Computed values

orthorhombic KLaTi2O6 in #38, +2% uniaxial strain along [001] by DFT (PBE) → maximum first-shell Ti–neighbour separation r_max 2.151 Å, average transverse strain -0.247 %
orthorhombic MgZnO2 in #31, -2% biaxial strain in the (001) plane by PET-OMAD-S (machine-learned potential) → volume 11.6 A^3/atom
trigonal Cd2SeTe in #156 by PET-OMat-S (machine-learned potential) → volume 33.1 A^3/atom
monoclinic Mo4SSe7 in #8, at 3 GPa by PBE+D3(BJ) → directionally averaged hole effective mass (harmonic mean) 0.807 mₑ
orthorhombic GeSc2Se2Te2 in #44 by SevenNet-l3i5 (machine-learned potential) (remark: without LO-TO splitting) → highest phonon wavenumber at q = 0 (without LO–TO splitting) 211 1/cm
GeS in R3m by GW (G0W0 from LDA) → calculated electronic band gap 0.47 eV [measured: GeS (Pnma): band gap 1.8 eV (300 K)]
tetragonal tantalum arsenide (TaAs) in #109, -2.25% biaxial strain in the (001) plane by HSE03 → calculated electronic band gap 0.00 eV
trigonal Ga2AlP2As in #156, on the lattice of In2AlP2As by DFT (PBE) → arithmetic mean of the Voigt and Reuss shear moduli 37.26 GPa, aggregate Young's modulus Y (VRH) 80.85 GPa, elastic modulus C11 86.50 GPa, elastic modulus C12 8.99 GPa, elastic modulus C13 3.37 GPa
tetragonal TiNiSi2 in #123 by WC (remark: doubtful: it includes the strain energy of another functional's geometry) → formation energy per atom -0.56 eV per atom
orthorhombic BaBiO2Cl in #63 by PET-OMat-S (machine-learned potential) → volume 23.2 A^3/atom
monoclinic CuTe2I in #14 by r2SCAN+D3(BJ) → volume 31.4 A^3/atom [measured: volume 30.99 Å³/atom (diffraction)]
21R-SiC in R3m by Tersoff (force field) → elastic modulus C44 159.7 GPa, Voigt-Reuss-Hill Poisson ratio ν_VRH 0.181, Vickers hardness (empirical model) 27.49 GPa, longitudinal wave velocity of the polycrystalline aggregate 12.05 km s⁻¹, aggregate shear-wave velocity VS 7.525 km s⁻¹, Debye temperature from elastic wave velocities 1132 K [measured: longitudinal speed of sound 13270 m/s (21R, 300 K); SiC (phase not stated): Vickers hardness 2600 kgf/mm², transverse speed of sound 7.8 km/s (ceramic, armour-grade tile, density 3.154 g/cm3, ultrasonic), Debye temperature 1200 K (298 K); SiC (α, wurtzite, P63mc): Poisson's ratio 0.16]